DFT results

CuHg2BS4 in I-4, No. 82, +1.5% uniaxial deformation along [100]; DFT-r2SCAN; lattice constant c: 10.12 Å; density: 6.500 g/cm³; mean distance to the nearest neighbour: 2.148 Å; shortest distance from S to its first shell of neighbours: 1.943 Å; longest distance from S to its first shell of neighbours: 1.946 Å; mean transverse strain: -0.596 %
ZnN2F2 in C2/m, No. 12, at a pressure of 0.5 GPa; rVV10 (remark: doubtful); lattice constant c: 7.706 Å
RbSrCO3F in P-6m2, +1% biaxial strain in the (10-10) plane; DFT-r2SCAN; lattice constant c: 4.842 Å; density: 3.553 g/cm³; mean distance to the nearest neighbour: 1.854 Å; shortest distance from F to its first shell of neighbours: 2.421 Å; longest distance from F to its first shell of neighbours: 2.421 Å; strain normal to the (10-10) plane: -0.622 % [experiment: unstrained RbSrCO3F (P-6m2): a = 5.3, c = 4.79 Å]
θ-TaN in P-6m2, No. 187, under biaxial strain of +0.75% in the (10-10) plane; DFT-r2SCAN; lattice constant c: 2.906 Å; density: 14.87 g/cm³; mean distance to the nearest neighbour: 2.228 Å; shortest distance from Ta to its first shell of neighbours: 2.228 Å; longest distance from Ta to its first shell of neighbours: 2.238 Å; strain normal to the (10-10) plane: -0.403 % [experiment: unstrained TaN (P-6m2): a = 2.94, c = 2.89 Å (single crystal, single-crystal XRD); unstrained TaN (hexagonal, P-62m): density = 14.1 g/cm³ (directly measured, not X-ray density)]
LaScInN3 in Imm2; DFT-HSE06 (remark: doubtful: two programs disagree under PBEsol); lattice constant c: 11.33 Å
Ag5Al in P4/mmm, No. 123, +0.75% uniaxial deformation along [100]; DFT-r2SCAN; lattice constant c: 11.90 Å; density: 9.249 g/cm³; mean distance to the nearest neighbour: 2.833 Å; shortest distance from Ag to its first shell of neighbours: 2.770 Å; longest distance from Ag to its first shell of neighbours: 2.935 Å; mean transverse strain: -0.275 %
MgInAlTe4 in I-4, No. 82, +2% uniaxial deformation along [100]; DFT-r2SCAN; lattice constant c: 12.27 Å; density: 4.646 g/cm³; mean distance to the nearest neighbour: 2.690 Å; shortest distance from Te to its first shell of neighbours: 2.637 Å; longest distance from Te to its first shell of neighbours: 2.824 Å; mean transverse strain: -0.646 %
LaTiPt2Zn in I-4m2, +2.25% biaxial strain in the (100) plane; DFT-r2SCAN; lattice constant c: 12.25 Å; density: 10.68 g/cm³; mean distance to the nearest neighbour: 2.707 Å; shortest distance from La to its first shell of neighbours: 3.171 Å; longest distance from La to its first shell of neighbours: 3.202 Å; strain normal to the (100) plane: -3.645 %
Mg2Zn3SSe4 in R3m, -1.6% biaxial strain in the (10-10) plane; DFT-HSE06; lattice constant c: 49.21 Å; density: 4.226 g/cm³; mean distance to the nearest neighbour: 2.442 Å; shortest distance from Zn to its first shell of neighbours: 2.332 Å; longest distance from Zn to its first shell of neighbours: 2.479 Å; strain normal to the (10-10) plane: 1.421 %
Ca2AgO6I in R3, No. 146, +4.5% uniaxial deformation along [1-100]; DFT-PBEsol; lattice constant c: 14.91 Å; density: 4.744 g/cm³; mean distance to the nearest neighbour: 2.015 Å; shortest distance from Ag to its first shell of neighbours: 2.201 Å; longest distance from Ag to its first shell of neighbours: 2.238 Å; mean transverse strain: -2.232 %
NbRh in P4/mmm, No. 123, under biaxial strain of +0.8% in the (100) plane; DFT-r2SCAN; lattice constant c: 3.881 Å; density: 10.30 g/cm³; mean distance to the nearest neighbour: 2.799 Å; shortest distance from Rh to its first shell of neighbours: 2.799 Å; longest distance from Rh to its first shell of neighbours: 2.872 Å; strain normal to the (100) plane: -0.629 % [experiment: unstrained NbRh (P4/mmm): a = 2.842, c = 3.809 Å (diffraction)]
BeSe in P4/nmm, No. 129, +1% uniaxial deformation along [100]; HSE06+D3; lattice constant c: 5.732 Å; density: 3.892 g/cm³; mean distance to the nearest neighbour: 2.242 Å; shortest distance from Be to its first shell of neighbours: 2.242 Å; longest distance from Be to its first shell of neighbours: 2.251 Å; mean transverse strain: -0.202 % [experiment: unstrained BeSe (sphalerite, F-43m): density = 4.315 g/cm³]
Li2ZrO3 in C2/c, No. 15; DFT-r2SCAN (remark: doubtful); lattice constant c: 6.049 Å [experiment: a = 5.422, b = 9.022, c = 5.419 Å (neutron powder diffraction, on the paper's own axes)]
BaMgS2O8 in R-3, No. 148, under biaxial strain of +1.2% in the (10-10) plane; DFT-r2SCAN; lattice constant c: 22.23 Å; density: 3.790 g/cm³; mean distance to the nearest neighbour: 1.645 Å; shortest distance from Ba to its first shell of neighbours: 2.864 Å; longest distance from Ba to its first shell of neighbours: 3.098 Å; strain normal to the (10-10) plane: -0.710 %
L10 FePt, +2% uniaxial deformation along [100]; DFT-r2SCAN; lattice constant c: 3.690 Å; density: 14.84 g/cm³; mean distance to the nearest neighbour: 2.685 Å; shortest distance from Fe to its first shell of neighbours: 2.685 Å; longest distance from Fe to its first shell of neighbours: 2.785 Å; mean transverse strain: -0.539 % [experiment: unstrained FePt (P4/mmm): a = 2.724, c = 3.72 Å (X-ray diffraction); unstrained FePt (tetraferroplatinum, tetragonal, P4/mmm): density = 15.16 g/cm³]
ordered Hf0.75Zr0.25O2 in P-4m2, No. 115, under biaxial strain of -0.75% in the (100) plane; DFT-PBEsol; lattice constant c: 10.26 Å; density: 9.590 g/cm³; mean distance to the nearest neighbour: 2.064 Å; shortest distance from Hf to its first shell of neighbours: 2.058 Å; longest distance from Hf to its first shell of neighbours: 2.071 Å; strain normal to the (100) plane: 0.606 %